DFT results

NaTaO3 (R3c) by r2SCAN => static dielectric constant ε0 89.6; vs measured: NaTaO3 (Pnma): static permittivity = 113.8 (polycrystal, microwave measurement at 3.52 GHz)
Si2Te3 (P-31m), (0001) face by r2SCAN+rVV10 => surface energy per unit area 0.16 J/m2